Simulation summary

1. BVSi2 (R3m), at 8 GPa: revTPSS DOS near EF (about ±0.2 eV) 0.437 states/eV per atom, average band velocity magnitude at EF 4.790 10⁵ m/s
2. SrZrO3 (R3m): AM05 volume per atom 14.2 Å³/atom [lab value: SrZrO3 (Pnma): volume = 13.79 Å³/atom (diffraction)]
3. Sn2SSe3 (P-3m1): HSE06@PBE computed minimum direct band gap 1.639 eV
4. gallium(II) sulfide (R-3m): PBE+D3(BJ) volume per atom 21.8 Å³/atom [lab value: GaS (P63/mmc): volume = 21.57 Å³/atom (diffraction)]
5. Sr2PdO3 (Immm), +2.4% biaxial strain in the (001) plane: PET-OMat-S (machine-learned potential) minimum optical phonon frequency ω_min at the Γ point (imaginary modes negative) -76.32 cm-1
6. Ga7AlN8 (Cm): MACE-MPA-0+D3(BJ) (machine-learned potential) volume per atom 11.3 Å³/atom
7. SrRuO3 (Cmcm): DFT (PBE) (remark: doubtful: it includes the strain energy of another functional's geometry) energy difference ΔE with respect to the I4/mcm phase 27.07 meV/atom
8. BaCr2Zn9 (P6/mmm): DFT (PBE) largest local magnetic moment (spin contribution) 3.290 Bohr magnetons
9. CdGa2O4 (I-4), at 4 GPa: DFT (PBE) computed band-gap energy 1.95 eV [lab value: CdGa2O4 (Fd-3m) at ambient pressure: band gap = 3.5 eV (powder, diffuse reflectance)]
10. cesium tin(IV) iodide double perovskite, -1% biaxial strain in the (001) plane: DFT (PBEsol) (remark: without LO-TO splitting) highest-frequency Γ mode without LO–TO splitting 158 cm-1
11. SnSi5C4Ge2 (Cm): DFT (PBEsol) DOS near EF (about ±0.4 eV) 0.137 states/eV per atom
12. Co2SSe (P-4m2): DFT (r2SCAN) DOS near EF (about ±0.4 eV) 0.980 states/eV per atom
13. Zr3Si3N8 (R3), +0.8% uniaxial strain along [0001]: DFT (PBE) volume per atom 12.1 Å³/atom
14. phosphorus pentaselenide (Fdd2), -2.4% biaxial strain in the (100) plane: hybrid DFT (HSE06) computed band-gap energy 1.22 eV
15. ZrTi5N6 (C2/m): DFT (PBE) DOS near EF (about ±0.4 eV) 0.397 states/eV per atom
16. FeSi-type ruthenium monosilicide (P2_13), +0.75% biaxial strain in the (001) plane: CHGNet 0.3.0 (machine-learned potential) ΔE vs. the undeformed cell -8.517 meV/atom, half-trace of the in-plane stress tensor (compression negative) 0.415 GPa